First-principles data

monoclinic Co3FeB4 in Pm, uniaxial [010] strain of -2.25% by PET-OMat-S (machine-learned potential) -> volume 7.8 A^3/atom
orthorhombic PdZr2Si2 in Immm by LAK -> average DOS within approximately ±0.2 eV of the Fermi level 0.538 states/eV per atom
ZrPt7 in I4/mmm by MACE-MPA-0 (machine-learned potential) -> B0 230 GPa
monoclinic Ni4PtRu in C2/m by DFT-PBEsol -> mean distance d_avg of the 12 nearest atoms from the Ru site 2.534 Å
monoclinic HfMg2O4 in C2/m by TPSS -> volume 12.9 A^3/atom
tetragonal TaNbGe in P4/nmm by DFT (r2SCAN) -> formation energy from the elements -0.36 eV per atom
MoZn in I4/mmm, -2% biaxial strain in the (100) plane by PET-OMAD-S (machine-learned potential) -> volume 14.2 A^3/atom
FeOCl, two-dimensional (2D) nanosheet by DFT (LDA) (remark: not the ground state) -> average DOS within approximately ±0.2 eV of the Fermi level 1.399 states/eV per atom, spin polarisation near the Fermi level -38.27 %, largest local spin magnetic moment μ_spin 3.399 Bohr magnetons
tetragonal FeLaSi in P4/nmm, biaxially strained by -1.5% in the (100) plane by hybrid DFT (HSE06) -> calculated energy gap 0.00 eV
B2 MnNi, biaxially strained by -0.5% in the (001) plane by MEAM (force field) -> volume 11.8 A^3/atom; vs lab value: unstrained MnNi (Pm-3m): volume = 13.23 Å³/atom (diffraction)
Pb2MgS3 in I4/mmm, on the lattice of Pb2CdS3 by DFT (LDA) -> calculated energy gap 1.01 eV
Au2HgSiSe3Te in Cm by PET-MAD-S 1.6 (machine-learned potential) (remark: doubtful: it relaxed to a cell whose proportions differ from the given one's by over 8%) -> B0 26 GPa
ZrTi2PdSi4 in Pm, +0.8% biaxial strain in the (010) plane by PET-OMAD-S (machine-learned potential) -> volume 15.4 A^3/atom
Co2Al5 in P63/mmc by DFT-PBEsol -> average DOS within approximately ±0.4 eV of the Fermi level 0.285 states/eV per atom
triclinic C6Al2Cl10N2S4 in P-1, at 2 GPa by PET-OMAD-S+D3(BJ) (machine-learned potential) -> lowest ω_opt(Γ) (< 0 if imaginary) 35.12 cm⁻¹
rhombohedral HfAl2BaO6 in R-3 by MACE-MPA-0+D3(BJ) (machine-learned potential) -> formation energy from the elements -3.29 eV per atom